Calculated properties

LDA gives WCrV<sub>4</sub> [#10] a volume of 12.8 Å³/atom.
Experimentally, unstrained HgF2 (Fm-3m) has a volume of 14.17 Å³/atom (diffraction). r2SCAN predicts that mercury difluoride (HgF<sub>2</sub>) [#62] (+1% uniaxial strain along [100]) has a volume of 13.0 Å³/atom.
HSE06 gives YAgMgCa [#216] (+1.2% uniaxial strain along [110]) a calculated band gap of 0.00 eV.
HSE06 gives YSc3As3S [Amm2] a density of states within about 0.4 eV of the Fermi level of 0.208 states/eV per atom, a highest zone-centre vibration of the computed cell of 285.1 cm⁻¹ and an energy of mixing from Sc4As3S and Y4As3S in the Cmmm structure of 11.44 meV/atom.
PBEsol gives InTi<sub>2</sub>ScC [#123] a formation energy of -0.64 eV/atom.
RPA@r²SCAN gives GaPd<sub>2</sub>Mg [#123] a formation energy of -0.73 eV/atom.
MACE-MPA-0 (machine-learned potential) predicts that Co<sub>6</sub>WTa [#123] has a formation energy of -0.15 eV/atom.
HISS gives In<sub>5</sub>NP<sub>4</sub> [#160] (+1.5% uniaxial strain along [0001]) a calculated smallest direct gap of 0.182 eV, an energy relative to the unstrained cell of 2.337 meV/atom and a uniaxial stress, positive in tension of 2.235 GPa.
PBEsol gives Ba2Mg2Sb2O [P63/mmc] a hole mass (harmonic mean over directions) of 0.237 m_e, a shear modulus (Hill average) of 26.83 GPa, a Young's modulus (Hill average) of 66.88 GPa, an elastic constant C11 of 79.50 GPa and an elastic constant C12 of 36.79 GPa.
LDA predicts that Al<sub>4</sub>N<sub>3</sub>P [#6] (+3% biaxial strain in the (001) plane) has a volume of 12.7 Å³/atom.
SevenNet-0 (machine-learned potential) gives Ir3Cu [P4/mmm] a bulk modulus of 284 GPa.
PBEsol predicts that ordered Sr<sub>0.5</sub>Ca<sub>0.5</sub>CuGa [#164] has a volume of 21.1 Å³/atom.